DFT results

1. WRhNi2 (P4/mmm): r2SCAN V/N 12.5 Å3/atom
2. Pt5GaAs (P4/mmm), neutral hydrogen in an interstitial position, 28-atom host supercell: r2SCAN displacement d_max of the most displaced host atom 0.102 Å
3. MgCuP (P6_3mc): LDA (remark: doubtful: it includes the strain energy of another functional's geometry) ΔEf -0.43 eV atom⁻¹
4. Ta2SnO6 (C2/m), (010) facet, 7.7 Å thick: HISS calculated smallest direct gap 4.062 eV
5. Ca2TiPd3Sb4 (C222), phosphorus at the antimony position (site 1 of 3), sublattice concentration 1/12: MS-B86bl (remark: doubtful: it includes the strain energy of another functional's geometry) ΔE_sub 0.37 eV
6. V8Ga4BC3 (R3m): LDA (remark: doubtful: it includes the strain energy of another functional's geometry) mixing enthalpy with respect to R3m V2GaC and R3m V2GaB -6.150 meV/atom
7. CsBr2 (I4/mmm): SevenNet-0+D3(BJ) (machine-learned potential) V/N 43.8 Å3/atom
8. Si3C (P-1), magnesium at the silicon position (site 5 of 6), sublattice concentration 1/24: rMS-RPBEl D(E) averaged from about 0.4 eV below to about 0.4 eV above EF 0.143 states/eV per atom
9. Ba2Au3InGa4 (P-4m2): BEEF-vdW D(E) averaged from about 0.4 eV below to about 0.4 eV above EF 0.518 states/eV per atom
10. AgAs2 (P2_1/c), (001) facet, 11.5 Å thick: HSE06 workfunction 5.18 eV
11. LaPt, (110) film, ~13 Å thick, outermost La replaced by Sc: PBEsol+SOC D(E) averaged from about 0.2 eV below to about 0.2 eV above EF 0.568 states/eV per atom
12. Nb3B4 (Immm), (100) facet, 6.3 Å thick: r2SCAN mean nearest-neighbour distance 2.030 Å, slab thickness between the outermost nuclei 4.652 Å, separation of the closest pair of atoms 1.760 Å
13. ScIrGa (P-62m): vdW-DF-C09 (remark: doubtful: it includes the strain energy of another functional's geometry) ΔEf -0.84 eV atom⁻¹
14. Ni2Au2In (C2/c), silver at the gold position (next to 2 Au, 2 In and 6 Ni), sublattice concentration 1/12: AM05 (remark: doubtful: it includes the strain energy of another functional's geometry) ΔE_sub 0.31 eV
15. YCu2Si2 (I4/mmm), (100) facet, 5.9 Å thick: PBEsol specific surface energy 1.86 J/m^2
16. Sc5Co4Ga (P4/mmm): rev-vdW-DF2 (remark: doubtful) spin polarization near the Fermi level 22.02 %
17. YbPd2Pt (P4/mmm): PBEsol D(E) averaged from about 0.4 eV below to about 0.4 eV above EF 4.512 states/eV per atom, shear modulus (VRH average) 60.73 GPa, modulus of elasticity (Hill average) 161.4 GPa, mixing enthalpy with respect to Pm-3m YbPt3 and Pm-3m YbPd3 -6.699 meV/atom, Poisson's ratio (Voigt–Reuss–Hill average) 0.329, longitudinal wave speed cL in a polycrystal 4.029 km/s
18. InSbSTe2 (Pm), sheet, 2 layers: r2SCAN+D3(BJ) (remark: doubtful) valence band maximum below the vacuum level 5.60 eV
19. SnGe4O9 (C2), neutral tin on the germanium site (site 1 of 3), 28-atom host supercell: HSE06 calculated width of the largest electronic gap close to EF 4.611 eV, calculated gap between the highest occupied and lowest unoccupied levels 4.611 eV
20. Sr2ZnTeO6 (C2/m), In substituting for Zn, 1 in 4: PBEsol calculated width of the largest electronic gap close to EF 1.441 eV, calculated gap between the highest occupied and lowest unoccupied levels 0.000 eV [experiment: undoped Sr2ZnTeO6 (C2/m): band gap 4.14 eV (powder, 298 K, diffuse reflectance)]
21. BaAuIn2Si (I4mm): PBEsol D(E) averaged from about 0.2 eV below to about 0.2 eV above EF 0.349 states/eV per atom, shear modulus (VRH average) 29.30 GPa, modulus of elasticity (Hill average) 75.97 GPa, elastic stiffness coefficient c11 82.35 GPa, elastic stiffness coefficient c12 49.34 GPa, elastic stiffness coefficient c13 48.95 GPa
22. TiSi3O8 (C2), neutral vacancy on the silicon sublattice (site 1 of 2), 24-atom host supercell: Hartree-Fock total magnetic moment per cell 2 Bohr magnetons, highest spin moment of any atom 0.788 Bohr magnetons
23. In2Te3 (R-3c), (0001) facet, 10.0 Å thick: LDA valence band maximum below the vacuum level 5.61 eV
24. K2MgCoH6 (P-3m1), (11-20) facet, 5.7 Å thick: r2SCAN slab thickness between the outermost nuclei 4.295 Å, separation of the closest pair of atoms 1.553 Å
25. SrNi2Si2 (I4/mmm), neutral vacancy on the strontium sublattice, 25-atom host supercell: r2SCAN mean radial displacement of the defect's first coordination shell (positive outward) 0.002 Å, displacement d_max of the most displaced host atom 0.162 Å
26. Sn2Si5Ge7 (P1), neutral vacancy on the germanium sublattice (site 7 of 7), 28-atom simulation cell, with respect to the elemental phases: r2SCAN formation energy E_f 2.37 eV
27. LiCu3TiTe4 (P-43m): PBEsol0 50th-percentile optical transition energy 5.621 eV
28. Ca2CoNi3As4 (P-4m2), neutral nickel self-interstitial, 30-atom simulation cell, with respect to the elemental phases: MACE-MPA-0 (machine-learned potential) formation energy E_f 1.29 eV
29. Cd3ZnSe2Te2 (Amm2), neutral zinc on the tellurium site, 32-atom host supercell: PBEsol calculated width of the largest electronic gap close to EF 0.500 eV, calculated gap between the highest occupied and lowest unoccupied levels 0.500 eV
30. Y6As5Bi (C2/m), (010) facet, 6.2 Å thick: HSE06 (remark: doubtful: it includes the strain energy of another functional's geometry) specific surface energy 1.61 J/m^2
31. ZrNb2N3 (R32), carbon at the nitrogen position, dopant: C, 16.7%: HSE06 D(E) averaged from about 0.4 eV below to about 0.4 eV above EF 0.298 states/eV per atom
32. HfZrNb2S8 (C2/m), bromine at the sulfur position (site 1 of 4), sublattice concentration 1/16: r2SCAN+D3(BJ) length of lattice vector a 24.39 Å, lattice constant b 3.561 Å, lattice parameter c 6.168 Å, average nearest-neighbor distance at the 3-coordinate dopant site 2.810 Å, relative change in volume per atom 3.213 %